First-principles data

DD-RSH-CAM+SOC gives RbZn2BO3Cl2 (space group R32) (at 1.5 GPa) a theoretical electronic band gap of 8.63 eV. Experiment gives RbZn2BO3Cl2 (R32) at ambient pressure an optical gap of 6.25 eV (UV absorption edge).

DFT-r2SCAN predicts that hexagonal Mn3Ge (space group P63/mmc) (+1.6% biaxial strain in the (0001) plane) (remark: without LO-TO splitting) has a maximum zone-center phonon frequency (no LO-TO splitting) of 258 cm-1.

MS2 predicts that monoclinic BaPtAs2 (space group P2/m, No. 10) has a volume per atom of 25.1 A^3/atom.

PET-OMAD-S+D3(BJ) (machine-learned potential) gives orthorhombic SrB2Se4 (space group Cccm, No. 66) a G_VRH of 26.03 GPa, a VRH Young's modulus of 64.61 GPa, a polycrystalline Poisson's ratio ν (Hill average) of 0.241, a longitudinal acoustic velocity (polycrystalline average) of 3.963 km/s, an isotropic aggregate V_S of 2.316 km/s and a θ_D^el of 278.1 K.

r2SCAN+SOC gives Sc2HfVO (space group P4/mmm) (remark: not the ground state) a theoretical electronic band gap of 0.00 eV.

PBEsol+D3(BJ) gives monoclinic CaMgAsN3 (space group P21, No. 4) (remark: doubtful: it includes the strain energy of another functional's geometry) a mixing energy relative to Mg2AsN3 and Ca2AsN3 in the Cmc21 structure of -1.955 meV atom⁻¹.

B1WC gives trigonal Ba3O2Se (space group P-3m1, No. 164) (at the lattice parameters of Ba3O2S) a theoretical electronic band gap of 2.37 eV.

r2SCAN+SOC gives cubic Rb3SbSe4 (space group I-43m, No. 217) a theoretical electronic band gap of 2.01 eV.

GFN1-xTB (tight binding) gives AlB3P4 (space group Cm) (+0.8% biaxial strain in the (010) plane) a total energy per atom referenced to zero strain of 1.629 meV atom⁻¹ and an avg. in-plane stress (+ = tension) of 2.263 GPa.

DFT-r2SCAN predicts that tetragonal Ga2AlN3 (space group I-4m2, No. 119) (+1.6% uniaxial deformation along [110]) (remark: without LO-TO splitting) has a maximum zone-center phonon frequency (no LO-TO splitting) of 747 cm-1.

DFT-r2SCAN predicts that trigonal CaLaAl2Si2 (space group P-3m1, No. 164) has a ρλ along the c-axis of 30.75 10⁻¹⁶ Ω m².

DFT-HSE06 predicts that PtPd (space group P-6m2) (remark: doubtful: it includes the strain energy of another functional's geometry) has a formation enthalpy of 0.00 eV atom⁻¹.

SCAN gives trigonal In4P3Sb (space group P3m1, No. 156) (remark: doubtful: it includes the strain energy of another functional's geometry) a formation enthalpy of -0.26 eV atom⁻¹.

PET-MAD-S 1.6 (machine-learned potential) gives cubic potassium tungstate (space group Fd-3m, No. 227) a lowest optical phonon frequency at Γ (imaginary shown as negative) of 63.08 cm-1, an isotropic average of the lattice thermal conductivity tensor at 300 K of 1.579 W/m-K and an average lattice thermal conductivity of the isotopically pure crystal at 300 K of 1.584 W/m-K.

DFT-r2SCAN gives monoclinic Sr2ScNbO6 (space group C2/m, No. 12) an ε_s of 41.1.

PET-OMAD-S (machine-learned potential) gives monoclinic NaSr2LaS4 (space group P2/m, No. 10) a G_VRH of 25.42 GPa, a VRH Young's modulus of 65.51 GPa, a polycrystalline Poisson's ratio ν (Hill average) of 0.289, a longitudinal acoustic velocity (polycrystalline average) of 4.771 km/s, an isotropic aggregate V_S of 2.601 km/s and a θ_D^el of 292.6 K.